TiFeGe (#139); r2SCAN; average volume per atom: 15 Å3/atom
SrRh₆Bi₄ (#187); r2SCAN; average volume per atom: 20 Å3/atom
LaPd₇P₂ (#139); r2SCAN; average volume per atom: 17 Å3/atom
Ba₂AgTe₄ (#115); r²SCAN+rVV10; average volume per atom: 34 Å3/atom
C₉H₁₂LiNO₃ (#2); r²SCAN+rVV10; average volume per atom: 9 Å3/atom
Na2UF6 (P321); r²SCAN+U; average volume per atom: 13 Å3/atom; vs measured: Na2UF6 (P3): volume = 13.01 Å³/atom (diffraction)
Sr₂AgBi (#123); r²SCAN+rVV10; average volume per atom: 32 Å3/atom
Na₂SrCdAs₂ (#26); r²SCAN+rVV10; average volume per atom: 25 Å3/atom
BaBiSe₂F (#129); r²SCAN+rVV10; average volume per atom: 27 Å3/atom
Tc₂Br₃F₃ (#13); r²SCAN+rVV10; average volume per atom: 23 Å3/atom
Cd₃(TeO₃)₂Br₂ (#12); r²SCAN+rVV10; average volume per atom: 19 Å3/atom
NaInP2S7 (C2); r2SCAN; average volume per atom: 26 Å3/atom
sodium aurate (#63); r2SCAN; average volume per atom: 15 Å3/atom
Na₂LaAcTe₄ (#10); r²SCAN+rVV10; average volume per atom: 35 Å3/atom
LaRh₄Cu (#187); r2SCAN; average volume per atom: 17 Å3/atom
Mg3Mo2Al18 (Fd-3m); r2SCAN; average volume per atom: 17 Å3/atom
LaNi₅Ga₂ (#71); r2SCAN; average volume per atom: 15 Å3/atom
RhAu3Zn6 (P21/m); r2SCAN; average volume per atom: 15 Å3/atom
PbCPH₆Cl₃ (#6); r²SCAN+rVV10; average volume per atom: 16 Å3/atom
Y₆Pd₂Al (#71); r2SCAN; average volume per atom: 26 Å3/atom
La₆Rh₃Zn (#11); r2SCAN; average volume per atom: 30 Å3/atom
Fr₄USe₅ (#79); r²SCAN+rVV10; average volume per atom: 41 Å3/atom
platinic oxide (#166); r²SCAN+rVV10; average volume per atom: 12 Å3/atom
Ta₄Rh₅Ir₄ (#87); r2SCAN; average volume per atom: 15 Å3/atom
CaBiVO₅ (#14); r2SCAN; average volume per atom: 16 Å3/atom; vs measured: CaBiVO5 (Pbca): volume = 14.78 Å³/atom (diffraction)
V₅GaAl₂ (#139); r2SCAN; average volume per atom: 14 Å3/atom
Ca3PdSn3Ge2 (P-62m); r2SCAN; average volume per atom: 24 Å3/atom
Ba5Sr4Ca4 (Cm); r2SCAN; average volume per atom: 56 Å3/atom
CaCuBi (#194); r²SCAN+rVV10; average volume per atom: 24 Å3/atom
C₇H₈BrNO (#2); r²SCAN+rVV10; average volume per atom: 10 Å3/atom
La₂AlGe₆ (#12); r2SCAN; average volume per atom: 22 Å3/atom
TlMnBr₃ (#62); r²SCAN+U+rVV10; average volume per atom: 28 Å3/atom